Computed values

Calculations on FeB-type titanium monosilicide with PBEsol yield a volume of 14.5 Å³/atom.
With r2SCANh, we obtain for Tl2O3 (Ia-3) a theoretical least direct gap of 0.17 eV. When it is measured, the band gap is 1.4 eV.
With G0W0@HSE06, we obtain for Ba3P3O10Cl (Pca21) (on the r2SCAN structure) a theoretical band gap of 8.86 eV.
Calculations on tetragonal palladium monosulfide with MACE-MPA-0 (a learned potential that was trained on PBE), at its own relaxed structure and not DFT's yield a formation energy of -0.35 eV/atom. As measured, it has a formation enthalpy of -75 kJ/mol, or -0.39 eV/atom (298 K, thermochemical tables).
With BLYP, we obtain for K2Mn(SO4)2·2H2O (P-1, no. 2) a spin moment of Mn of 4.22 μB.
With HSE06+D3, we obtain for thallium arsenic selenide (R3m, no. 160) an isotropic shear modulus of 10.2 GPa, an isotropic Young's modulus of 27.1 GPa, an isotropic Poisson's ratio of 0.332, an elastic constant C11 of 40.2 GPa, an elastic constant C12 of 16.7 GPa and an elastic constant C13 of 22.2 GPa. Measurements on it find a C11 of 33.9 GPa (acoustic velocity).
With SCAN, we obtain for FeB-type lanthanum monosilicide a lattice constant a of 8.463 Å, a lattice constant b of 3.999 Å and a lattice constant c of 6.063 Å. Experiment gives it a = 8.38, b = 3.99, c = 6.02 Å (diffraction, on the paper's own axes).
With r2SCAN, we obtain for Ba1 In2 O4 (P21/c, no. 14) a lattice constant a of 10.424 Å, a lattice constant b of 5.847 Å, a lattice constant c of 14.478 Å and a cell angle β of 110.06 degrees.
With optB88-vdW, we obtain for K2Cd(CN)4 (Fd-3m) an isotropic shear modulus of 2.15 GPa, an isotropic Young's modulus of 6.22 GPa, an isotropic Poisson's ratio of 0.444, an elastic constant C11 of 22.4 GPa, an elastic constant C12 of 16.4 GPa and an elastic constant C13 of 16.4 GPa.
Calculations on rhombohedral dibismuth tritelluride with PET-OMat, harmonic, on a structure that the potential relaxed and DFT didn't (remark: without LO-TO splitting) yield a highest zone-center phonon frequency of 131 cm-1. Experimentally, Bi2Te3 (R-3m) has a highest zone-centre phonon of 134 cm⁻¹ (tetradymite, Raman spectroscopy).
With r2SCAN+rVV10, we obtain for aurous iodide (P42/ncm, no. 138) a cohesive energy of 2.66 eV per atom. Measurements on it find a cohesive energy of 501 kJ/mol (heats of formation).
With r2SCAN, we obtain for B3 Cs1 Ge1 O7 (Pna21, no. 33) a theoretical band gap of 5.52 eV. Measurements on it find a band gap of 5.76 eV.
With LDA, we obtain for cubic barium metastannate an electronic permittivity of 4.78. When it is measured, the electronic permittivity is 4.3 (cubic perovskite, single crystal, 300 K, spectroscopic ellipsometry).
Calculations on potassium trihydrogen selenite (Pbcn, no. 60) with r2SCAN+rVV10 yield a formation energy of -1.13 eV/atom. Experimentally, it has a formation enthalpy of -1329.1 kJ/mol (polycrystal, 298.15 K, solution calorimetry).
Calculations on layered lithium cobalt dioxide with vdW-DF3-opt2 (remark: without LO-TO splitting) yield a highest zone-center phonon frequency of 580 cm-1. As measured, it has a highest zone-centre phonon of 594 cm⁻¹ (powder, Raman mapping).
With PBE0, we obtain for dreyerite (bismuth vanadium tetraoxide) a theoretical band gap of 4.58 eV.
With RPBE, we obtain for c-boron monophosphide a highest phonon at Γ with LO-TO splitting of 794 cm⁻¹ and a LO phonon at Γ of 794 cm⁻¹. In the lab, it shows a zone-centre LO phonon of 830 cm⁻¹ (298 K).
With LAK, we obtain for senarmontite (antimony sesquioxide) a lattice constant a of 11.491 Å. When it is measured, a = 11.1 Å (diffraction).
With LAK, we obtain for scacchite (manganous chloride) a volume of 23.5 Å³/atom.
With HSE06, we obtain for CsCl-type ScAg a volume of 20.2 Å³/atom. In experiments on ScAg (Pm-3m), the volume is 19.86 Å³/atom (diffraction).
With BLYP, we obtain for CoNb2O6 (Pbcn) a net magnetic moment of 0.33 μB/atom.
Calculations on Ba3 Bi2 O9 Te1 (P-3c1, no. 165) with r2SCAN yield a formation energy of -2.10 eV/atom.
With r2SCAN+D3, we obtain for calcium gadolinium oxoborate (Cm, no. 8) a volume of 12.4 Å³/atom. Experimentally, it has a volume of 12.49 Å³/atom (diffraction).
Calculations on defect chalcopyrite HgGa2Se4 (I-4) with r2SCAN, corrected for spin-orbit coupling yield a formation energy of -0.61 eV/atom.
With mBJ, we obtain for Ba5In4Te4S7 (Imm2) (on the r2SCAN+rVV10 structure) a theoretical band gap of 1.96 eV. When it is measured, the band gap is 2.13 eV (optical absorption edge).
With optB88-vdW, we obtain for corundum-type divanadium trioxide (R-3c, no. 167) a formation energy of -2.56 eV/atom. Experimentally, V2O3 (R-3c) has a formation enthalpy of -2.57 eV/atom (298 K).
With B3LYP, we obtain for 3R-copper(I) gallium oxide (remark: without LO-TO splitting) a highest zone-center phonon frequency of 709 cm-1. Experimentally, it has a highest zone-centre phonon of 729 cm⁻¹ (rhombohedral delafossite, Raman spectroscopy).
With PBE, we obtain for Na3Li(SO4)2·6H2O (R3c, no. 161) a bulk modulus of 29 GPa.
With r2SCANh, we obtain for Al5 Co2 (P63/mmc, no. 194) a net magnetic moment of 0.00 μB/atom.
With rev-vdW-DF2, we obtain for zinc-blende ZnSe (F-43m) a formation energy of -0.69 eV/atom. Experiment gives ZnSe (F-43m) a formation enthalpy of -38 kcal/mol, or -0.824 eV/atom (298 K).
Calculations on As2 K3 S8 Sm1 (C2/c, no. 15) with r2SCANh (remark: 4f levels left out) yield a theoretical least direct gap of 2.94 eV. In experiments on it, the band gap is 2.2 eV (UV/vis/NIR spectroscopy).
Calculations on LiF (Fm-3m) with optB86b-vdW yield a volume of 8.2 Å³/atom. Experiment gives LiF (Fm-3m) a volume of 8.17 Å³/atom (diffraction).